Computed values

crystal & space group & case & functional & remark & result & observed \\
\hline
tetragonal MgYZn2Hg & I-4m2, no. 119 & - & HSEsol & - & lowest zone-center optical phonon frequency (negative if imaginary) 85.46 cm-1 & - \\
monoclinic B4NP2As & Pm, no. 6 & - & r2SCANh & - & calculated direct gap Eg,dir 1.001 eV & - \\
MgIr3 & Imm2 & -0.75% biaxial strain in the (001) plane & DFT-LDA & - & average volume per atom 13.9 Å^3/atom & - \\
tetragonal MgAs2 & I4122, no. 98 & under 3 GPa & r²SCAN & - & average volume per atom 22.7 Å^3/atom & - \\
tetragonal ZnNiGaAl & P4mm, no. 99 & - & MS0 & - & electronic DOS in a window of about ±0.2 eV centered on the Fermi energy 0.288 states/eV per atom; avg. Fermi velocity vF 7.761 10⁵ m/s & - \\
trigonal In4P3As & P3m1, no. 156 & +1.6% uniaxial strain parallel to [0001] & GFN1-xTB (tight binding) & without LO-TO splitting & highest Γ-point phonon frequency 339 cm-1 & - \\
monoclinic ScPt2Si2 & C2/m, no. 12 & - & r2SCAN+SOC & - & average volume per atom 16.4 Å^3/atom & - \\
SnZrI6 & R-3 & - & AM05 & - & formation enthalpy -0.81 eV/atom & - \\
ScInSe2 & Amm2 & - & r²SCAN & - & formation enthalpy -1.15 eV/atom & - \\
tetragonal WFe2Ni & P4/mmm, no. 123 & - & EAM (force field) & doubtful: it relaxed to a cell whose proportions differ from the given one's by over 8% & single-crystal elastic constant C11 145.1 GPa; single-crystal elastic constant C12 302.1 GPa; single-crystal elastic constant C13 157.1 GPa; single-crystal elastic constant C33 221.3 GPa; single-crystal elastic constant C44 87.32 GPa & - \\
orthorhombic B3N2P & Imm2, no. 44 & (100) biaxial strain, ε = -0.5% & GGA-PBEsol & - & average volume per atom 7.6 Å^3/atom & - \\
monoclinic Ca2Cd3Se4Te & Cm, no. 8 & - & r²SCAN & without LO-TO splitting & highest Γ-point phonon frequency 202 cm-1 & - \\
tetragonal Mg2GaSn & I4/mmm, no. 139 & - & HSE & - & formation enthalpy -0.11 eV/atom & - \\
Sn5SSeTe3 & Cm & - & GGA-PBEsol & - & density 6.353 g/cc; a 7.492 Å; unit cell dimension b 4.327 Å; length of lattice vector c 17.71 Å; β (conventional cell) 98.12 deg; avg. 1NN shell distance (Sn site) 3.055 Å & - \\
monoclinic CdHg3O4 & Pm, no. 6 & (010) biaxial strain, ε = -1% & HSEsol+SOC & - & calculated direct gap Eg,dir 2.078 eV & - \\
cubic Zr3TiO8 & P-43m, no. 215 & - & GGA-PBEsol & without LO-TO splitting & highest Γ-point phonon frequency 725 cm-1 & - \\
orthorhombic Pt3Zn & Cmmm, no. 65 & - & PET-OMat-S (machine-learned potential) & - & average volume per atom 15.2 Å^3/atom & Pt3Zn (Pm-3m): volume 14.75 Å³/atom (diffraction) \\
tetragonal Ti2Ag & I4/mmm, no. 139 & - & rSCAN & - & calculated bandgap energy 0.00 eV & - \\
tetragonal La2Pd2PBiO2 & P4mm, no. 99 & under 2.5 GPa & r²SCAN & without LO-TO splitting & highest Γ-point phonon frequency 390 cm-1 & - \\
cubic Au6MgAl & Fm-3m, no. 225 & - & r2SCAN+D3(BJ)-ATM+SOC & - & electronic DOS in a window of about ±0.2 eV centered on the Fermi energy 0.292 states/eV per atom & - \\
orthorhombic Al4As3Sb & Amm2, no. 38 & - & r²SCAN & - & density 3.857 g/cc; average nearest-neighbour interatomic distance 2.486 Å; a 4.109 Å; unit cell dimension b 8.217 Å; length of lattice vector c 11.59 Å; average distance from the Al site to its 4 nearest neighbors 2.515 Å & - \\
rhombohedral MgVI4 & R-3m, no. 166 & +3.6% uniaxial strain parallel to [11-20] & PBE0 & - & net magnetization 0.50 μ_B/atom & - \\
orthorhombic La2Ir2Zn & Immm, no. 71 & - & PET-OMat-S (machine-learned potential) & - & compression modulus 101 GPa & - \\
rhombohedral Ca2PI & R-3m, no. 166 & - & HSEsol & - & calculated direct gap Eg,dir 2.598 eV & - \\